DFT results

Compound, Space group, Case, Theory, Remark, Result, experiment
rhombohedral B4C, -, -, optB86b-vdW, -, cell volume per atom 7.4 Å^3/atom, -
CdCl2, R-3m, -, revPBE, it relaxed far from the starting structure; the highest of several in any direction, ωLO(Γ) 213 1/cm, -
Fe4LaSb12, "Im-3, #204", -, r2SCAN+D4, -, Fe spin magnetic moment ms 1.04 μ_B, -
6H-Ba3O9Sb2Zn, -, -, PBE0, -, high-frequency dielectric constant 3.73, -
AsDy, "Fm-3m, #225", -, PBE+D3, -, cell volume per atom 23.7 Å^3/atom, volume = 24.14 Å³/atom (diffraction)
Fe2O9Se3, "P6_3/m, #176", -, DFT-HSE06, -, Fe spin magnetic moment ms 3.99 μ_B, -
Al2MnO4 spinel, "Fd-3m, #227", -, r2SCAN0, -, lattice parameter a 8.152 Å, "a = 8.258 Å (galaxite, spinel, 298 K, X-ray diffraction)"
trigonal F6Li2Zr, -, -, revPBE+D3, -, enthalpy of formation -3.37 eV atom⁻¹, -
SrAuSi3, I4mm, -, "r2SCAN, corrected for spin-orbit coupling", -, enthalpy of formation -0.40 eV atom⁻¹, -
Li2O6TeW, "P2_1/c, #14", -, B3LYP, -, computed Eg (direct) 5.34 eV, -
MnO3Si, "P2_1/c, #14", -, DFT-HSE06, -, computed bandgap energy 4.21 eV, -
Eu3S4, "I-43d, #220", -, DFT-PBE, -, enthalpy of formation -1.95 eV atom⁻¹, -
B6Y, "Pm-3m, #221", -, PBE0, -, cell volume per atom 9.7 Å^3/atom, -
α-spodumene (AlLiO6Si2), -, -, DFT-r2SCAN, -, incompressibility 147 GPa, "bulk modulus = 123.5 GPa (spodumene, single crystal, 298 K, adiabatic)"
NaCl-type BrRb, -, r2SCAN+rVV10 optimized structure, an optimally tuned hybrid with spin-orbit coupling, -, computed bandgap energy 7.69 eV, band gap = 7.7 eV (single crystal)
Cs2W3O9(TeO3), P63, -, optB86b-vdW, -, incompressibility 59 GPa, -
wolframite InO4Ta, "P2/c, #13", -, "PET-OMat, Reuss's bound at 300 K, on a structure that the potential relaxed and DFT didn't", -, incompressibility 162 GPa, bulk modulus = 179 GPa (wolframite)
CrGe2LiO6, "P2_1/c, #14", -, LAK, -, cell volume per atom 11.2 Å^3/atom, "volume = 10.79 Å³/atom (295 K, diffraction)"
marcasite-type RuSb2, -, -, DFT-r2SCAN, -, enthalpy of formation -0.29 eV atom⁻¹, "formation enthalpy = -50.4 kJ/mol (give or take 0.016, by direct synthesis calorimetry)"
B33 PdZr, -, -, optB86b-vdW, -, lattice parameter a 3.347 Å; lattice parameter b 10.343 Å; lattice parameter c 4.352 Å, -
Cr2GaC, P63/mmc, -, DFT-r2SCAN, -, lattice parameter a 2.963 Å; lattice parameter c 12.474 Å, "a = 2.884, c = 12.605 Å (powder XRD)"
macedonite (O3PbTi), -, -, DFT-r2SCAN, -, cell volume per atom 13.4 Å^3/atom, "volume = 12.68 Å³/atom (298 K, diffraction)"
Ba2GdInSe5, "Cmc2_1, #36", -, r2SCANh, -, computed Eg (direct) 2.17 eV, band gap = 2.24 eV (diffuse reflectance)
LiNO3, "R-3c, #167", -, SCAN, -, cell volume per atom 9.3 Å^3/atom, -